First-principles data

With LDA, we obtain for AlB2-type CrB2 [P6/mmm] (-1.5% biaxial strain in the (0001) plane) a volume per atom of 7.1 Å3/atom. In experiments on unstrained CrB2 (P6/mmm), the volume is 7.82 Å³/atom (diffraction).
With PET-OMAD-S+D3(BJ) (machine-learned potential), we obtain for mercurous iodide [I4/mmm, no. 139] (biaxially strained by -3% in the (001) plane) (remark: doubtful: it relaxed to a cell whose proportions differ from the given one's by over 8%) a volume per atom of 29.9 Å3/atom. Measurements on unstrained HgI (I4/mmm) find a volume of 35.39 Å³/atom (diffraction).